DFT results

| Formula | Symmetry | Case | observed | Theory | Remark | Result |
|---|---|---|---|---|---|---|
| IrCo2GeSi2 | P4mm | - | - | DFT (PBEsol) | - | formation energy per atom -0.36 eV per atom |
| Cs4SSe | P4/mmm | - | - | DFT (r2SCAN) | - | mean atomic volume 47.8 Å3/atom |
| TiMoCu | P4/nmm | - | - | DFT (PBEsol) | without LO-TO splitting | ω_max(Γ) 285 cm⁻¹ |
| SrFeRhP2 | I-4m2 | - | - | LAK | - | mean atomic volume 18.1 Å3/atom |
| Mn2GaGe | Fm-3m | - | - | PBEsol+DMFT | - | maximum long-time d-shell magnetic moment in the paramagnetic phase 2.918 μ_B; highest instantaneous on-site magnetic moment of the d electrons 3.223 μ_B |
| Ag2CuAl | Pmmm | - | - | DFT (PBEsol) | - | Hill-averaged Poisson ratio 0.383; longitudinal acoustic velocity (polycrystalline average) 4.430 km/s; transverse wave speed cT in a polycrystalline solid 1.927 km/s; elastic-constant Debye temperature TD 263.4 K |
| orthorhombic tridymite (silica) | C222_1 | -2% biaxial strain in the (100) plane | unstrained SiO2 (phase not stated): band gap 9.0 eV (indirect) | GLLB-SC | - | computed Eg 10.12 eV |
| GaGe | Cmc21 | - | - | optB88-vdW | - | mean density of states in a window of roughly ±0.2 eV centred on EF 0.176 states/eV per atom; average vF 10.07 10⁵ m/s |
| BaAl2Se2Te2 | Cccm | -1% uniaxial strain along [100] | - | DFT (PBEsol) | - | mean atomic volume 31.2 Å3/atom |
| Ge2SSe2Te | P3m1 | on the lattice of Pt2SSe2Te | - | DFT (r2SCAN) | - | computed Eg 0.00 eV |
| AgBSe2 | I-42d | - | - | optB88-vdW | doubtful: it includes the strain energy of another functional's geometry | formation energy per atom -0.05 eV per atom |
| BP | P-6m2 | -2% uniaxial strain along [1-100] | - | rVV10 | - | ΔE vs. the undeformed cell 7.768 meV atom⁻¹; uniaxial tensile stress (negative in compression) -7.497 GPa |
| Cu2AlBSe4 | I-4 | - | - | DFT (PBEsol) | - | K0 86 GPa |
| Rb2PdSe2 | Immm | - | - | r²SCAN+D3(BJ) | - | average ε∞ 5.668; n_avg (long-wavelength limit, mean over directions) 2.381 |
| SnSSe | I2_12_12_1 | - | - | hybrid DFT (HSE06) | - | computed minimum vertical band gap 2.702 eV |
| Mg3IrNi2In3 | P-62m | - | - | optB88-vdW | - | formation energy per atom -0.21 eV per atom |
| SrAu2Al | R-3m | on the lattice of SrPt2Al | - | DFT (PBEsol) | - | electron-phonon resistivity at 300 K 12.1 μΩ cm |
| HfZrCN | Pmn2_1 | - | - | DFT (r2SCAN) | - | D_calc 9.525 g cm⁻³; avg. NN distance rNN 2.333 Å; lattice parameter a 3.249 Å; b 5.634 Å; lattice constant c 5.632 Å; ⟨dNN⟩ (Zr site, 6-fold coordination) 2.351 Å |
| Be2Mg2OTe3 | P-4m2 | - | - | DFT (r2SCAN) | - | lowest optical phonon frequency at Γ (imaginary shown as negative) -542.1 cm⁻¹ |
| copper indium sulfide | R3m | - | CuInS2 (I-42d): formation enthalpy -222 kJ/mol (give or take 0.034, from 902 to 1,110 K, by Knudsen-cell mass spectrometry) | vdW-DF2 | - | formation energy per atom -0.56 eV per atom |
| InGa2Al2P5 | I-4m2 | - | - | r²SCAN+D3(BJ)-ATM+SOC | - | formation energy per atom -0.56 eV per atom |
| wolframite-type nickel molybdate | - | - | band gap 1.7 eV (polycrystal, 295 K, optical reflectance edge) | M05 | not the ground state | computed Eg 3.83 eV |
| InSnSb | F-43m | on the lattice of AgSnSb | - | HISS+SOC | - | mean density of states in a window of roughly ±0.2 eV centred on EF 0.489 states/eV per atom; average vF 12.80 10⁵ m/s |
| MgCdGe2P4 | I-4 | - | - | BEEF-vdW | - | effective mass of electrons 0.12 m₀ |
| ZnAlBO4 | I-4 | -0.8% biaxial strain in the (001) plane | - | DFT (LDA) | - | mean atomic volume 9.8 Å3/atom |
| Al5As4Sb | I-4m2 | +0.5% uniaxial strain along [001] | - | PET-OMat-S+D3(BJ) (machine-learned potential) | - | mean atomic volume 24.0 Å3/atom |
| NbTi2SiC4 | P3m1 | - | - | MACE-MPA-0 (machine-learned potential) | without LO-TO splitting | ω_max(Γ) 574 cm⁻¹ |
| In2Ga3BAs6 | Pmm2 | - | - | optB88-vdW | - | mean atomic volume 24.1 Å3/atom |
| Rb2ZrCl2I4 | C2/m | +1.5% biaxial strain in the (001) plane | - | PET-OMAD-S (machine-learned potential) | - | ΔE vs. the undeformed cell 1.273 meV atom⁻¹; mean in-plane stress (negative in compression) 0.350 GPa |
| In6P4SbAs | Cm | -3% biaxial strain in the (010) plane | - | SevenNet-0 (machine-learned potential) | - | mean atomic volume 27.6 Å3/atom |
| Bi2Te2O7 | C2/m | +2% uniaxial strain along [100] | - | DFT (PBEsol) | - | ΔE vs. the undeformed cell 2.283 meV atom⁻¹; uniaxial tensile stress (negative in compression) 2.299 GPa |
| Y2SnTe4 | C2/m | - | - | hybrid DFT (HSE06) | - | lowest optical phonon frequency at Γ (imaginary shown as negative) 46.81 cm⁻¹ |